DFT results

Ti₅WCo₄ (space group P4/mmm) (under 4 GPa pressure) was studied in MACE-MPA-0 (machine-learned potential), where its average volume per atom equals 13.5 A^3/atom.

HfTi₃C₂Se₂ (space group P3m1) was studied in PET-OMat-S (machine-learned potential), where its average volume per atom equals 14.2 A^3/atom.

Within r²SCAN+D4, Ag₅PO₄Te (space group P4/nmm) is found to have an average volume per atom of 16.1 A^3/atom.

CuBC₄N₄ (space group P4̄3m) (-1% (110) biaxial strain) was studied in HSE06, where its average volume per atom equals 16.0 A^3/atom.

Mn₂CoPd₃ (space group Cmmm) was studied in SOGGA, where its average volume per atom equals 13.5 A^3/atom.

Measurements on MgIn2S4 (Fd-3m) find a volume of 21.80 Å³/atom (diffraction). Within r²SCAN+D3(BJ), MgIn₂S₄ (space group R3̄m) is found to have an average volume per atom of 23.6 A^3/atom.

Within SevenNet-l3i5 (machine-learned potential), Pb4Cd2Te5Se (space group C2/m) (-1% biaxial strain in the (001) plane) is found to have an average volume per atom of 32.0 A^3/atom.

KLaSn₂O₆ (space group P4/mmm) was studied in PBEsol, where its average volume per atom equals 13.4 A^3/atom.

Ag₂CuIn₄ (space group C2/m) (under 1 GPa pressure) was studied in PBEsol, where its average volume per atom equals 20.2 A^3/atom.

In experiments on unstrained PbSnO3 (Fd-3m), the volume is 15.39 Å³/atom (diffraction). Within rev-vdW-DF2, PbSnO₃ (space group C2/m) (+1.5% (001) biaxial strain) is found to have an average volume per atom of 15.9 A^3/atom.

InAl4P4Sb (space group R3m) (+3% biaxial strain in the (0001) plane) was studied in r²SCAN-L, where its average volume per atom equals 24.0 A^3/atom.

Within HSE06, NaTe (space group Pbam) is found to have an average volume per atom of 28.9 A^3/atom.